## triclinic InCsBr3 in P-1, No. 2
sX-LDA results
calculated direct band gap: 3.336 eV

## rhombohedral YLaAsSb(11-20) in R3m, No. 160, 4.3-Å-thick slab
PBEsol results
electron affinity (EA): 3.33 eV

## monoclinic Bi3AsS3 in P2_1/m, No. 11, neutral V_{Bi} (next to 1 As and 6 S), 28-atom cell, μ_i = μ_i(pure element)
PET-OMat-S (machine-learned potential) results
defect formation energy: 3.56 eV

## tetragonal Al4CuMo in P4/mmm, No. 123, W_{Mo}, 1/4 substitution
r²SCAN results
unit cell dimension a: 3.950 Å
cell length c: 6.545 Å
average distance from the impurity site to the 8 nearest atoms: 2.646 Å
relative change in volume per atom: 0.036 %

## clinoenstatite-type magnesium metagermanate, Mo_{Mg} (site 2 of 2), with 25% molybdenum
r²SCANh results
remark: doubtful: the moment doesn't fit the electron count, so bands are partly filled on this k-mesh
calculated largest energy gap near the Fermi level: 1.657 eV
calculated energy separation between the highest filled and lowest empty states: 0.000 eV
net magnetic moment of the simulation cell (spin only): 3.167 μ_B
maximum spin magnetic moment on a single atom: 1.990 μ_B
experiment: undoped MgGeO3 (Pbca): optical gap 5.68 eV (polycrystal, 295 K, diffuse reflectance)

## BaAg3In4 in P4/mmm
r²SCAN+SOC results
density of states N(E) averaged over approximately E_F ± 0.4 eV: 0.415 states/eV per atom

## tetragonal Ir2Zr2La in I4/mmm, No. 139
PET-OMAD-S (machine-learned potential) results
arithmetic mean of the Voigt and Reuss shear moduli: 29.70 GPa
Hill-averaged Young's modulus: 82.84 GPa
elastic stiffness coefficient c11: 195.7 GPa
elastic stiffness coefficient c12: 106.9 GPa
elastic stiffness coefficient c13: 96.04 GPa
elastic stiffness coefficient c33: 189.7 GPa

## cubic CoLiCs2C6N6 in Fm-3m, No. 225, neutral V_{Cs}, supercell of 32 atoms
HSE06 results
net magnetic moment of the simulation cell (spin only): 1 μ_B